crystal & space group & theory & average volume per atom [Å^3/atom] & experimental value \\
\hline
wollastonite (CaSiO3) & P-1 & HSE06 hybrid DFT & 13.3 & volume 13.36 Å³/atom (diffraction) \\
triclinic MgMoO₃ & P1̄ & r2SCANh & 10.3 & - \\
rhombohedral CdIn₄Sb₄S & R3m & r2SCAN+rVV10 & 32.9 & - \\
IrGa & P213 & r2SCAN meta-GGA & 14.3 & IrGa (Pm-3m): volume 13.55 Å³/atom (diffraction) \\
monoclinic In₂Ga₃AlAs₆ & P2₁ & r2SCAN+rVV10 & 24.2 & - \\
hexagonal La₃Ni₁₃B₂ & P6/mmm & r2SCAN meta-GGA & 13.3 & - \\
beta-CsBiS₂ & P2₁/c & r2SCAN meta-GGA & 34.6 & - \\
trigonal Zn₁₇Zr₁₈N₃₆ & P3m1 & r2SCAN meta-GGA & 12.4 & - \\
hexagonal AlP (aluminum monophosphide) & P6cc & r2SCAN meta-GGA & 25.3 & - \\
Co3Mn4O14 & Cc & r2SCAN+U & 11.3 & - \\
Ac3CdP3Te & R3m & r2SCANh & 31.9 & - \\
CoGa2S4 & I-4 & r2SCAN meta-GGA & 20.7 & - \\
tetragonal BeSiN₂ (beryllium silicon nitride) & P4₁2₁2 & r2SCAN meta-GGA & 8.7 & BeSiN2 (Pna21): volume 8.36 Å³/atom (diffraction) \\
cubic Cu₃Cd₂Si & P4₁32 & r2SCAN meta-GGA & 14.5 & - \\
W2TeSe3 & P63/mmc & r2SCAN+rVV10 & 22.1 & - \\
monoclinic VS (vanadium(II) sulfide) & P2/c & r2SCAN+rVV10 & 15.6 & VS (P63/mmc): volume 14.21 Å³/atom (diffraction) \\
cubic Bi₂MgS₄ & Fd3̄m & HSE06 hybrid DFT & 26.0 & - \\
cubic MnO₂ (manganese(IV) oxide) & Pa3̄ & r2SCAN meta-GGA & 8.5 & MnO2 (P42/mnm): volume 9.25 Å³/atom (diffraction) \\
tetragonal La₄ZnO₄TeSe₂ & I4̄m2 & r2SCAN meta-GGA & 21.5 & - \\
hexagonal SrMg₃Pt₂ & P6/mmm & r2SCAN meta-GGA & 21.4 & - \\
rhombohedral K₄Bi₂Si₂O₇(CO₃)₂ & R3̄m & r2SCAN+rVV10 & 15.4 & - \\
cubic Ca₅B₃N₆ & Im3̄m & r2SCAN+rVV10 & 14.0 & - \\
orthorhombic In₂Al₃As₅ & Pmn2₁ & r2SCAN+rVV10 & 24.8 & - \\
trigonal CuSbTe & P3̄m1 & r2SCAN meta-GGA & 28.2 & - \\
cubic Ru₁₀Ir₁₇ & F4̄3m & r2SCAN meta-GGA & 14.0 & - \\
La9C48O8 & R-3m & r2SCAN+rVV10 & 12.0 & - \\
Ni29Ir2O32 & R-3m & r2SCAN+U & 9.4 & - \\
cubic Hf₁₅ReC₁₆ & Im3̄m & r2SCAN meta-GGA & 12.3 & - \\
monoclinic Tm₁₃Te₂₀ & P2/m & r2SCAN+rVV10 & 33.3 & - \\
orthorhombic PdO₂ (palladium(IV) oxide) & Pnnm & r2SCAN+rVV10 & 11.1 & - \\
Ba3IrTe5 & P63/mcm & r2SCAN meta-GGA & 34.5 & - \\
trigonal Ba₂O & P3̄m1 & r2SCAN meta-GGA & 32.8 & - \\